Simulation summary

DFT (LDA) gives wurtzite MgS in P63mc an average volume per atom of 22.3 A^3/atom. Experimentally, MgS (Fm-3m) has a volume of 17.61 Å³/atom (diffraction).
SevenNet-0 (machine-learned potential) predicts that ordered Ta0.25Nb0.75CoGe in P-43m, cubic has a formation energy per atom of -0.38 eV atom⁻¹.
DFT-PBEsol predicts that BaSb2Al2O7 in R32, rhombohedral has a lowest zone-center optical phonon frequency (negative if imaginary) of 43.74 1/cm, an average electronic part of the relative permittivity of 3.525, a zero-frequency electronic refractive index (directional average) of 1.877 and an optical anisotropy Δn (n_e − n_o) of -0.121.
PET-OMat-S (machine-learned potential) predicts that V2TaSiC4 in P3m1, trigonal (-1% biaxial strain in the (10-10) plane) has a lowest zone-center optical phonon frequency (negative if imaginary) of 61.96 1/cm.
PET-MAD-S 1.6 (machine-learned potential) gives Hg2Zn3CdS5Se in Cm, monoclinic a shear modulus (VRH average) of 20.33 GPa, a modulus of elasticity (Hill average) of 55.04 GPa, a polycrystalline Poisson's ratio ν (Hill average) of 0.354, a polycrystalline longitudinal sound velocity of 3.967 km/s, a S-wave velocity of the polycrystalline material of 1.887 km/s and a θ_D from elastic constants of 222.2 K.
hybrid DFT (HSE06) gives Re2NbZr in P4/mmm, tetragonal (+2.25% shear strain between [100] and [001]) a lowest zone-center optical phonon frequency (negative if imaginary) of 127.7 1/cm.
EV93 gives TaAl3O7 in C2221, orthorhombic a m_e* of 1.08 m_0.
PET-OMat-S (machine-learned potential) predicts that SrRu3Ga2 in P6/mmm has a lowest zone-center optical phonon frequency (negative if imaginary) of -97.73 1/cm.
PET-OMat-S (machine-learned potential) predicts that MoCo in P4/mmm (+1% biaxial strain in the (001) plane) has a strain-induced change in total energy of 3.313 meV atom⁻¹ and an average in-plane normal stress (+ tensile, − compressive) of 4.034 GPa.
r2SCAN+rVV10 predicts that aluminium monosulfide in P63/mmc, hexagonal (at 6 GPa) has an average volume per atom of 19.3 A^3/atom.
DFT-PBEsol gives GaNiPdTi in F-43m, cubic a lowest zone-center optical phonon frequency (negative if imaginary) of 88.46 1/cm.
TPSS predicts that ZrSb2O6F2 in P-3m1, trigonal (remark: doubtful: it includes the strain energy of another functional's geometry) has a formation energy per atom of -1.90 eV atom⁻¹.
hybrid DFT (HSE06) gives Ti3Nb3Ge2Si in P-62m, hexagonal a near-Fermi-level density of states (DOS, window half-width ≈ 0.2 eV) of 0.387 states/eV per atom.
optB86b-vdW+SOC predicts that OsFeMn2Si8 in I4/mmm, tetragonal has a near-Fermi-level density of states (DOS, window half-width ≈ 0.4 eV) of 0.449 states/eV per atom.
GW (G₀W₀@r2SCAN) predicts that Na4Au2PAs in Amm2 has a calculated bandgap energy of 0.77 eV.
WC predicts that Mo3Nb5 in P4/mmm, tetragonal (-1% biaxial strain in the (100) plane) has a near-Fermi-level density of states (DOS, window half-width ≈ 0.2 eV) of 0.752 states/eV per atom.
DFT (r2SCAN) gives InCuHf in P63mc, hexagonal a mass per unit volume of 10.64 g cm⁻³, an average nearest-neighbor distance of 2.666 angstrom, a cell length a of 4.392 angstrom, a c-axis lattice parameter of 6.666 angstrom and an In-site bond length averaged over the 10 nearest neighbours of 2.876 angstrom.
r2SCAN+rVV10 gives HgPb3Te4 in P4/mmm, tetragonal (remark: doubtful: it includes the strain energy of another functional's geometry) a formation energy per atom of -0.36 eV atom⁻¹.
DFT (r2SCAN) gives InScS2 in P63/mmc, hexagonal a m_e* of 0.41 m_0.
DFT-PBEsol predicts that Ga2CuRh4Y in P4/mmm, tetragonal has a C33 of 258.9 GPa, a C44 of 74.51 GPa, a polycrystalline Poisson's ratio ν (Hill average) of 0.332, a polycrystalline longitudinal sound velocity of 5.222 km/s, a S-wave velocity of the polycrystalline material of 2.620 km/s and a θ_D from elastic constants of 359.1 K.
WC gives Ti5TaC3 in R3, rhombohedral (remark: doubtful: it includes the strain energy of another functional's geometry) a formation energy per atom of -0.67 eV atom⁻¹.
DFT-PBEsol gives Sr2AuSb in P4/mmm a formation energy per atom of -0.83 eV atom⁻¹.
DFT (LDA) gives ordered Ba1.5Sr0.5HfSe0.5S3.5 in P1, triclinic (remark: doubtful: it includes the strain energy of another functional's geometry) a mixing enthalpy with respect to C2 Ba3SrHf2S8 and C2 Ba3SrHf2Se8 of 9.601 meV atom⁻¹.
MN15-L predicts that TaVNi6 in Cmmm (+1% uniaxial strain along [100]) has a near-Fermi-level density of states (DOS, window half-width ≈ 0.2 eV) of 0.490 states/eV per atom.
r2SCAN+D3(BJ) gives H3BOF4 in P-1, triclinic (at 4.5 GPa) an average volume per atom of 7.6 A^3/atom. Experimentally, H3BOF4 (P-1) at ambient pressure has a volume of 9.84 Å³/atom (diffraction).
PET-OMAD-S (machine-learned potential) gives ordered In0.25Al0.75P0.75Sb0.25 in Pmm2, orthorhombic (+1.5% biaxial strain in the (001) plane) a lowest zone-center optical phonon frequency (negative if imaginary) of 62.20 1/cm.
MACE-MPA-0 (machine-learned potential) predicts that CuTiB in Cmcm, orthorhombic (remark: without LO-TO splitting) has a highest phonon wavenumber at q = 0 (without LO–TO splitting) of 722 1/cm.
GFN1-xTB (tight binding) gives GeC in R-3m (+3% biaxial strain in the (10-10) plane) a strain-induced change in total energy of 22.93 meV atom⁻¹ and an average in-plane normal stress (+ tensile, − compressive) of 8.895 GPa.
PET-MAD-S 1.6 (machine-learned potential) gives ordered ZrSi0.75Ge1.25 in Cm, monoclinic a S-wave velocity of the polycrystalline material of 3.460 km/s and a θ_D from elastic constants of 436.2 K.
TASK predicts that Ca2BaI4Br2 in C2, monoclinic has a calculated bandgap energy of 5.76 eV.
rSCAN gives Zn2MgSe3 in P63mc, hexagonal an average volume per atom of 23.8 A^3/atom.
rev-vdW-DF2 predicts that Zr3S2Se2Te2 in P3m1, trigonal has a formation energy per atom of -1.39 eV atom⁻¹.